First-principles data

We ran HSE03 on the (110) surface of orthorhombic TlPbI3 (Cmcm, orthorhombic) (17.5 Å film) and found that its calculated lowest direct bandgap is 2.895 eV. Measurements on bulk TlPbI3 (Cmcm) find a band gap of 2.23 eV (powder, 295 K, diffuse reflectance).
When orthorhombic TaW (Cmmm, orthorhombic) is calculated with r2SCAN meta-GGA, the E_form is -0.06 eV/atom.
We ran DFT (PBE) on the (11-20) surface of FePd (R-3m) (5.4 Å film) and found that its average nearest-neighbor distance is 2.515 Å, its vertical distance between the film's topmost and bottommost nuclei is 4.104 Å and its minimum distance between any two atoms is 2.428 Å.
When the (110) surface of tetragonal Li4BaN2 (I41/amd, tetragonal) (6.8 Å film) is calculated with DFT (PBE), the ionization potential (IP) is 1.85 eV.
We ran PBE+D3(BJ) on La3YGe2I4 (Pm) and found that its bulk elastic modulus is 25 GPa.
We ran SevenNet-l3i5 (machine-learned potential) on SrCa4S5 (R-3m) and found that its cell volume per atom is 24.2 A^3/atom.
When the (010) surface of Sb4Se3Te3 (C2/m) (8.3 Å film) is calculated with r2SCAN meta-GGA, the CBM depth below vacuum is 4.02 eV.
We ran optB86b-vdW on alpha′-Ag3In and found that its D(E) averaged from about 0.4 eV below to about 0.4 eV above EF is 0.316 states/eV per atom.
When the neutral magnesium vacancy in MgAl2O4 spinel (Fd-3m, cubic) (28-atom cell) is calculated with r2SCAN meta-GGA, the net magnetic moment of the simulation cell (spin only) is 2 μ_B and the highest spin moment of any atom is 0.423 μ_B.
We ran DFT (PBEsol) on the (110) surface of cubic MoRuSi (F-43m, cubic) (8.1 Å film) and found that its E_surf is 2.69 J m-2.
When monoclinic Ca2VN3 (C2/c, monoclinic) is calculated with r2SCAN meta-GGA, the cell volume per atom is 14.0 A^3/atom. In experiments on it, the volume is 14.09 Å³/atom (293 K, diffraction).
We ran DFT-LDA on In2GaAs3 (P3m1) and found that its cell volume per atom is 25.6 A^3/atom.